Within rev-vdW-DF2, the (100) ZnMg<sub>2</sub>N<sub>2</sub> surface (space group No. 12) (9.3 Å thick layer) is found to have a calculated E<sub>g</sub>^dir of 1.091 eV.
CdCaBaAs<sub>2</sub> (space group No. 36) was studied in TM, where its calculated band gap E<sub>g</sub> equals 0.8 eV.
Within GGA-PBEsol, V3Cu (space group Pm-3n) is found to have a cell length a of 4.649 angstrom.
Al<sub>2</sub>CuPt<sub>3</sub> (space group No. 123) was studied in r²SCAN, where its calculated band gap E<sub>g</sub> equals 0.0 eV.
Within GGA-PBEsol, a Pb-for-In substitution (site 2 of 2) in In<sub>3</sub>ZnSc<sub>12</sub> (space group No. 123) (1/6 substitution) is found to have a substitution energy E<sub>sub</sub> of 0.0 eV.
Within HSE12, a neutral vacant Sb site in Bi<sub>2</sub>AuSb (space group No. 166) (28-site supercell) is found to have a density of states N(E) averaged over approximately E<sub>F</sub> ± 0.4 eV of 0.392 states/eV per atom.
Within SG4, the (001) surface of TaPt8 (space group I4/mmm) (7.8 Å film) (remark: doubtful: it includes the strain energy of another functional's geometry) is found to have a surface energy per unit area of 2.6 J m-2.
Within GGA-PBEsol, the (110) CuAgScY surface (space group No. 216) (4.8 Å thick layer) is found to have a surface energy per unit area of 1.1 J m-2.
Within r2SCAN+D3(BJ), VSCl (space group C2/m) is found to have a volume per atom of 18 Å^3/atom.
A freestanding sheet of Lu<sub>2</sub>CAt<sub>2</sub> (space group No. 164) (2L) was studied in rev-vdW-DF2, where its IP equals 4.2 eV.
the (110) RhRuMgSi surface (space group No. 216) (8.4 Å thick layer) was studied in HSE, where its calculated band gap E<sub>g</sub> equals 0.0 eV.
The (110) surface of AuAgCu2 (space group Pmmm) (4.4 Å film) was studied in HSE, where its calculated band gap E<sub>g</sub> equals 0.0 eV.
chalcopyrite cadmium germanium arsenide was studied in GGA-PBEsol, where its volume per atom equals 25 Å^3/atom.
Zr3AlC2 MAX phase (space group P63/mmc) was studied in SG4, where its density of states N(E) averaged over approximately E<sub>F</sub> ± 0.4 eV equals 0.321 states/eV per atom.
Within HSE, HgCN<sub>2</sub> (mercury(II) cyanamide) (space group No. 12) (remark: doubtful: two programs disagree under PBEsol) is found to have a calculated band gap E<sub>g</sub> of 1.8 eV.
Rb2TeCl6 (space group I4/m) was studied in vdW-DF3-opt2, where its calculated widest gap in the density of states around E<sub>F</sub> equals 2.528 eV and its calculated energy separation between the highest filled and lowest empty states equals 2.528 eV. In experiments on Rb2TeCl6 (Fm-3m), the optical gap is 2.38 eV (300 K, diffuse reflectance).